Computed values

At the PET-OMAD-S (machine-learned potential) level, Bi2Au3Na2Cs (R-3m) shows a formation energy of -0.30 eV/atom.

At the rVV10 level, SnTiS3Se (Pm) (P = 8 GPa) shows a lowest optical phonon at the zone centre (negative if imaginary) of 63.71 cm⁻¹.

According to HSE06+D3(BJ), magnesium indium selenide (MgIn2Se4) (R-3m) has a computed smallest direct gap of 1.337 eV.

According to MACE-MPA-0 (machine-learned potential), AgPd2Sr2 (Immm) (strained +2.25% in shear between [010] and [100]) (remark: without LO-TO splitting) has a highest zone-center phonon frequency of 146 cm-1.

At the WC level, SrSbAs (P3m1) shows a density of states within about 0.2 eV of the Fermi level of 0.227 states/eV per atom.

At the MS2 level, W2HfSi6 (C222) shows a formation energy of -0.22 eV/atom.

At the HSE12 level, Heusler AlPd2Zr shows a lowest optical phonon at the zone centre (negative if imaginary) of 38.17 cm⁻¹.

According to rMS-RPBEl, Zn2CdMgS4 (I-42m) (-0.75% uniaxial strain parallel to [110]) has a computed smallest direct gap of 2.425 eV.

According to DFT-PBEsol, GaInAuCa (C2/m) (P = 4.5 GPa) has a density of states within about 0.2 eV of the Fermi level of 0.306 states/eV per atom.

At the r²SCAN+rVV10 level, lead dioxide (PbO2) (I4/m) (-4.5% uniaxial strain parallel to [110]) shows a volume of 16.9 Å³/atom. In experiments on unstrained PbO2 (P42/mnm), the volume is 13.87 Å³/atom (diffraction).

According to hybrid DFT (HSE06), Al2Ga2In3N7 (I-4m2) (remark: without LO-TO splitting) has a highest zone-center phonon frequency of 758 cm-1.

According to hybrid DFT (HSE06), AlMgZr2 (Cmmm) (at the lattice parameters of Zr2ZnAl) has a density of states within about 0.2 eV of the Fermi level of 0.568 states/eV per atom.